r²SCAN+rVV10 run on monoclinic GaSbTe3 (P2_1/m) finished: B/G = 1.86, P-wave velocity VP = 2.59 km/s, transverse acoustic velocity = 1.45 km/s, average acoustic velocity = 1.61 km/s, ΘD = 149 K, minimum lattice thermal conductivity κ_min = 0.30 W/mK
DFT (r2SCAN) run on monoclinic CaMgSi (P2_1/m) finished: B/G = 1.17, P-wave velocity VP = 7.13 km/s, transverse acoustic velocity = 4.51 km/s, average acoustic velocity = 4.96 km/s, ΘD = 521 K, minimum lattice thermal conductivity κ_min = 1.1 W/mK
DFT (r2SCAN) run on monoclinic NiHfON (P2_1/m) finished: B/G = 2.75, P-wave velocity VP = 5.06 km/s, transverse acoustic velocity = 2.50 km/s, average acoustic velocity = 2.81 km/s, ΘD = 382 K, minimum lattice thermal conductivity κ_min = 1.2 W/mK
DFT (r2SCAN) run on TiPt5Al (P4/mmm) (remark: metallic, and in good metals electrons carry most of the heat) finished: B/G = 2.12, P-wave velocity VP = 4.70 km/s, transverse acoustic velocity = 2.53 km/s, average acoustic velocity = 2.82 km/s, ΘD = 336 K, minimum lattice thermal conductivity κ_min = 0.87 W/mK
DFT (r2SCAN) run on LaNiRhGe2 (P4/nmm) (remark: metallic, and in good metals electrons carry most of the heat) finished: B/G = 1.86, P-wave velocity VP = 5.18 km/s, transverse acoustic velocity = 2.89 km/s, average acoustic velocity = 3.22 km/s, ΘD = 368 K, minimum lattice thermal conductivity κ_min = 0.90 W/mK
DFT (r2SCAN) run on cubic Tm6Cu16Al7 (Fm-3m) (remark: metallic, and in good metals electrons carry most of the heat) finished: B/G = 1.69, P-wave velocity VP = 4.83 km/s, transverse acoustic velocity = 2.78 km/s, average acoustic velocity = 3.09 km/s, ΘD = 369 K, minimum lattice thermal conductivity κ_min = 0.93 W/mK
DFT (r2SCAN) run on orthorhombic CaMg14Ga (Amm2) (remark: metallic, and in good metals electrons carry most of the heat) finished: B/G = 2.46, P-wave velocity VP = 5.39 km/s, transverse acoustic velocity = 2.77 km/s, average acoustic velocity = 3.10 km/s, ΘD = 324 K, minimum lattice thermal conductivity κ_min = 0.75 W/mK
DFT (r2SCAN) run on hexagonal Zr3PdPt2In3 (P-62m) (remark: metallic, and in good metals electrons carry most of the heat) finished: B/G = 2.33, P-wave velocity VP = 4.68 km/s, transverse acoustic velocity = 2.44 km/s, average acoustic velocity = 2.73 km/s, ΘD = 303 K, minimum lattice thermal conductivity κ_min = 0.74 W/mK
DFT (r2SCAN) run on orthorhombic Sc6Co2Cu (Immm) (remark: metallic, and in good metals electrons carry most of the heat) finished: B/G = 2.58, P-wave velocity VP = 5.09 km/s, transverse acoustic velocity = 2.57 km/s, average acoustic velocity = 2.88 km/s, ΘD = 321 K, minimum lattice thermal conductivity κ_min = 0.80 W/mK
r²SCAN+rVV10 run on monoclinic Gd(NO3)(OH)2 (P2_1) finished: B/G = 1.78, P-wave velocity VP = 4.64 km/s, transverse acoustic velocity = 2.63 km/s, average acoustic velocity = 2.93 km/s, ΘD = 407 K, minimum lattice thermal conductivity κ_min = 1.2 W/mK
DFT (r2SCAN) run on cubic Y3Ru3InGa8 (Pm-3m) (remark: metallic, and in good metals electrons carry most of the heat) finished: B/G = 1.83, P-wave velocity VP = 5.17 km/s, transverse acoustic velocity = 2.91 km/s, average acoustic velocity = 3.23 km/s, ΘD = 370 K, minimum lattice thermal conductivity κ_min = 0.90 W/mK
DFT (r2SCAN) run on tetragonal V4Mo3Cr (P4/mmm) (remark: metallic, and in good metals electrons carry most of the heat) finished: B/G = 3.04, P-wave velocity VP = 5.87 km/s, transverse acoustic velocity = 2.81 km/s, average acoustic velocity = 3.16 km/s, ΘD = 391 K, minimum lattice thermal conductivity κ_min = 1.1 W/mK
DFT (r2SCAN) run on orthorhombic Ti2Co3Ni3 (Pmmm) (remark: metallic, and in good metals electrons carry most of the heat) finished: B/G = 1.82, P-wave velocity VP = 6.52 km/s, transverse acoustic velocity = 3.67 km/s, average acoustic velocity = 4.08 km/s, ΘD = 540 K, minimum lattice thermal conductivity κ_min = 1.5 W/mK
r²SCAN+U run on monoclinic MnAsO4·H2O (C2/c) finished: B/G = 1.84, P-wave velocity VP = 5.44 km/s, transverse acoustic velocity = 3.05 km/s, average acoustic velocity = 3.40 km/s, ΘD = 459 K, minimum lattice thermal conductivity κ_min = 1.3 W/mK
DFT (r2SCAN) run on Na3Mg2NpS6 (C2/m) finished: B/G = 1.74, P-wave velocity VP = 4.92 km/s, transverse acoustic velocity = 2.81 km/s, average acoustic velocity = 3.12 km/s, ΘD = 339 K, minimum lattice thermal conductivity κ_min = 0.78 W/mK
DFT (r2SCAN) run on YAlO3 (Pnma) finished: B/G = 1.67, P-wave velocity VP = 8.39 km/s, transverse acoustic velocity = 4.84 km/s, average acoustic velocity = 5.38 km/s, ΘD = 739 K, minimum lattice thermal conductivity κ_min = 2.1 W/mK; vs expt.: longitudinal speed of sound 8.127 km/s (isotropic value from measured K), transverse speed of sound 4.57 km/s (perovskite structure, polycrystal)
DFT (r2SCAN) run on La2AuAl3 (P63/mmc) (remark: metallic, and in good metals electrons carry most of the heat) finished: B/G = 1.76, P-wave velocity VP = 4.49 km/s, transverse acoustic velocity = 2.55 km/s, average acoustic velocity = 2.84 km/s, ΘD = 302 K, minimum lattice thermal conductivity κ_min = 0.68 W/mK
DFT (r2SCAN) run on tetragonal Pd3Pt4Sb (I4/mmm) (remark: metallic, and in good metals electrons carry most of the heat) finished: B/G = 5.10, P-wave velocity VP = 4.05 km/s, transverse acoustic velocity = 1.60 km/s, average acoustic velocity = 1.81 km/s, ΘD = 215 K, minimum lattice thermal conductivity κ_min = 0.64 W/mK
DFT (r2SCAN) run on ZnGaCr4Se8 (F-43m) (remark: metallic, and in good metals electrons carry most of the heat) finished: B/G = 2.27, P-wave velocity VP = 4.50 km/s, transverse acoustic velocity = 2.37 km/s, average acoustic velocity = 2.65 km/s, ΘD = 285 K, minimum lattice thermal conductivity κ_min = 0.67 W/mK
r²SCAN+rVV10 run on cubic La6MgTe8 (Fm-3m) (remark: metallic, and in good metals electrons carry most of the heat) finished: B/G = 2.07, P-wave velocity VP = 3.82 km/s, transverse acoustic velocity = 2.07 km/s, average acoustic velocity = 2.31 km/s, ΘD = 210 K, minimum lattice thermal conductivity κ_min = 0.41 W/mK
DFT (r2SCAN) run on hexagonal Ni5Cu (P-6m2) (remark: metallic, and in good metals electrons carry most of the heat) finished: B/G = 2.44, P-wave velocity VP = 5.81 km/s, transverse acoustic velocity = 2.99 km/s, average acoustic velocity = 3.35 km/s, ΘD = 453 K, minimum lattice thermal conductivity κ_min = 1.4 W/mK
DFT (r2SCAN) run on orthorhombic CuMnGeS4 (Imma) (remark: metallic, and in good metals electrons carry most of the heat) finished: B/G = 2.32, P-wave velocity VP = 5.46 km/s, transverse acoustic velocity = 2.86 km/s, average acoustic velocity = 3.20 km/s, ΘD = 365 K, minimum lattice thermal conductivity κ_min = 0.92 W/mK
DFT (r2SCAN) run on LaPtAuAl2 (P4/nmm) (remark: metallic, and in good metals electrons carry most of the heat) finished: B/G = 3.59, P-wave velocity VP = 4.04 km/s, transverse acoustic velocity = 1.82 km/s, average acoustic velocity = 2.05 km/s, ΘD = 224 K, minimum lattice thermal conductivity κ_min = 0.58 W/mK
DFT (r2SCAN) run on monoclinic Cu4PtO5 (P2/m) finished: B/G = 5.16, P-wave velocity VP = 5.26 km/s, transverse acoustic velocity = 2.07 km/s, average acoustic velocity = 2.34 km/s, ΘD = 312 K, minimum lattice thermal conductivity κ_min = 1.0 W/mK
DFT (r2SCAN) run on tetragonal Ba5Pt2Ge (I4/mcm) (remark: metallic, and in good metals electrons carry most of the heat) finished: B/G = 2.56, P-wave velocity VP = 2.59 km/s, transverse acoustic velocity = 1.31 km/s, average acoustic velocity = 1.47 km/s, ΘD = 134 K, minimum lattice thermal conductivity κ_min = 0.27 W/mK
DFT (r2SCAN) run on tetragonal Sr2Pt4Si3Sb (P-4m2) (remark: metallic, and in good metals electrons carry most of the heat) finished: B/G = 3.27, P-wave velocity VP = 4.15 km/s, transverse acoustic velocity = 1.93 km/s, average acoustic velocity = 2.18 km/s, ΘD = 240 K, minimum lattice thermal conductivity κ_min = 0.61 W/mK
DFT (r2SCAN) run on tetragonal YbVO4 (I4_1/amd) finished: B/G = 2.70, P-wave velocity VP = 5.92 km/s, transverse acoustic velocity = 2.95 km/s, average acoustic velocity = 3.31 km/s, ΘD = 420 K, minimum lattice thermal conductivity κ_min = 1.2 W/mK
DFT (r2SCAN) run on tetragonal Nb2RhPt (I4/mmm) (remark: metallic, and in good metals electrons carry most of the heat) finished: B/G = 2.46, P-wave velocity VP = 5.45 km/s, transverse acoustic velocity = 2.80 km/s, average acoustic velocity = 3.14 km/s, ΘD = 372 K, minimum lattice thermal conductivity κ_min = 0.97 W/mK
r²SCAN+U run on triclinic Mn3Ti3Sb2O16 (P1) finished: B/G = 2.12, P-wave velocity VP = 6.67 km/s, transverse acoustic velocity = 3.59 km/s, average acoustic velocity = 4.01 km/s, ΘD = 525 K, minimum lattice thermal conductivity κ_min = 1.5 W/mK
DFT (r2SCAN) run on Ca2GaN (Cmcm) (remark: metallic, and in good metals electrons carry most of the heat) finished: B/G = 1.49, P-wave velocity VP = 5.38 km/s, transverse acoustic velocity = 3.20 km/s, average acoustic velocity = 3.55 km/s, ΘD = 387 K, minimum lattice thermal conductivity κ_min = 0.88 W/mK
DFT (r2SCAN) run on Mn3Si2Se6 (P-31c) finished: B/G = 1.66, P-wave velocity VP = 4.24 km/s, transverse acoustic velocity = 2.45 km/s, average acoustic velocity = 2.72 km/s, ΘD = 287 K, minimum lattice thermal conductivity κ_min = 0.64 W/mK
DFT (r2SCAN) run on tetragonal HfZrNb2Si2 (I4mm) (remark: metallic, and in good metals electrons carry most of the heat) finished: B/G = 2.39, P-wave velocity VP = 5.60 km/s, transverse acoustic velocity = 2.90 km/s, average acoustic velocity = 3.25 km/s, ΘD = 370 K, minimum lattice thermal conductivity κ_min = 0.93 W/mK